Simulation summary

Formula  Space group  Theory  V/N [Å³ per atom]  experimental value
orthorhombic NaLiFePO4F  Pnma  r2SCAN+U  11.0  volume = 11.11 Å³/atom (300 K, diffraction)
orthorhombic CuCsS4  P212121  r2SCAN+rVV10  25.5  volume = 25.62 Å³/atom (diffraction)
KGaSe3  P1  r2SCAN+rVV10  29.0  -
monoclinic Mo2LiO4  C2/c  r2SCAN+U  11.9  -